First-principles data

Task: estimate the DFT-r2SCAN result for Ga4N2PAs (space group R3m, No. 160) (remark: without LO-TO splitting).
Answer: top zone-centre optical mode 627 1/cm

Q: What does DFT-HSE06 give for Na3HgF6 (space group R3) (at 4 GPa)?
A: The average volume per atom is 14 Å^3/atom.

Task: estimate the DFT (LDA) result for MgSbSe2Br (space group C2/m, No. 12).
Answer: me* 0.28 m0

Task: estimate the evGW0@r2SCAN result for Al6P2AsSb3 (space group P3m1, No. 156) (on the lattice of Ga6P2AsSb3).
Answer: calculated Eg^dir 1.400 eV

Q: What does DFT-r2SCAN give for InAl4P5 (space group I-4m2)?
A: The E_f is -0.7 eV atom⁻¹.

Task: estimate the DFT-r2SCAN result for Sr2PtAl (space group R3m) (+2% uniaxial strain along [11-20]).
Answer: average strain perpendicular to the loading direction -0.758 %

Task: estimate the MACE-MPA-0 (machine-learned potential) result for LTO La2CuO4.
Answer: average volume per atom 14 Å^3/atom
Measurements on La2CuO4 (Cmce) find a volume of 13.58 Å³/atom (diffraction).

Q: What does DFT-PBEsol give for SrMgPCl (space group P3m1)?
A: The n_avg (long-wavelength limit, mean over directions) is 2.292 and the signed birefringence (nε − nω) is -0.315.

Q: What does DFT-HSE06 give for RhSi2 (space group Fm-3m, No. 225)?
A: The E_f is -0.6 eV atom⁻¹.

Q: What does OFR2 give for AgY2ScC (space group P4/mmm, No. 123)?
A: The calculated Eg is 0.0 eV.

Task: estimate the DFT-PBEsol result for Mo2Pt3Ag3 (space group Amm2, No. 38) (remark: doubtful).
Answer: electron-phonon coupling constant λ 0.663 and electronic mean free path at T = 300 K 1.360 nm

Q: What does DFT-r2SCAN give for CaNi3ZnAl (space group P2/m, No. 10) (-1% uniaxial strain along [100])?
A: The DOS near EF (about ±0.2 eV) is 0.535 states/eV per atom, the strain energy per atom is 0.662 meV/atom and the uniaxial stress (+ tensile, − compressive) is -1.432 GPa.

Q: What does DFT-PBEsol give for Ti4GeC2S (space group P-6m2, No. 187) (on the lattice of Hf4GeC2S)?
A: The DOS near EF (about ±0.2 eV) is 0.501 states/eV per atom.

Q: What does DFT-r2SCAN give for Al2O3 (space group P63/mmc, No. 194) (at 4 GPa) (remark: without LO-TO splitting)?
A: The top zone-centre optical mode is 891 1/cm.
Experiment gives Al2O3 (corundum, R-3c) at ambient pressure a highest zone-centre phonon of 751 cm⁻¹ (ceramic, Raman backscattering).

Q: What does DFT-PBEsol give for ZrInZn2 (space group I-4m2, No. 119)?
A: The Debye temperature ΘD from the average sound velocity is 238.9 K.

Task: estimate the DFT-PBEsol result for Ag2ScF5 (space group Immm).
Answer: lowest q = 0 optical phonon frequency ν_opt (minus sign if imaginary) 50.54 1/cm, direction-averaged optical dielectric constant 3.145 and n_avg (long-wavelength limit, mean over directions) 1.773

Q: What does DFT-r2SCAN give for InAl2P3 (space group P3m1, No. 156) (at 1 GPa)?
A: The change in cell volume is -1.176 %.

Task: estimate the DFT-PBEsol result for ScLa2Y (space group I-4m2) (remark: without LO-TO splitting).
Answer: top zone-centre optical mode 141 1/cm

Q: What does MACE-MPA-0 (machine-learned potential) give for Pb5Sn2S5Se2 (space group R3m)?
A: The G_Hill is 21.57 GPa, the polycrystalline Young's modulus (Hill) is 56.11 GPa, the elastic stiffness constant C11 is 75.14 GPa, the elastic stiffness constant C12 is 29.29 GPa, the elastic stiffness constant C13 is 37.50 GPa and the elastic stiffness constant C33 is 63.27 GPa.

Task: estimate the DFT-PBEsol result for Ge2Nb4GaSiSb4 (space group I-42m, No. 121).
Answer: average volume per atom 18 Å^3/atom

Q: What does DFT-PBEsol give for BaIr2Cu (space group R3m, No. 160) (-3.6% biaxial strain in the (0001) plane, other dimensions held) (remark: without LO-TO splitting)?
A: The top zone-centre optical mode is 245 1/cm.

Q: What does DFT-r2SCAN give for SrCd2O3 (space group P-3m1, No. 164)?
A: The E_f is -1.8 eV atom⁻¹.

Task: estimate the DFT-r2SCAN result for Sn2Pb3Si3 (space group Cmm2, No. 35) (-1% biaxial strain in the (001) plane).
Answer: DOS near EF (about ±0.2 eV) 0.126 states/eV per atom, strain energy per atom 1.383 meV/atom and mean in-plane stress σ∥ (positive = tensile) -0.727 GPa

Q: What does DFT-HSE06 give for ScZr2N (space group Cmmm, No. 65)?
A: The B0 is 114 GPa.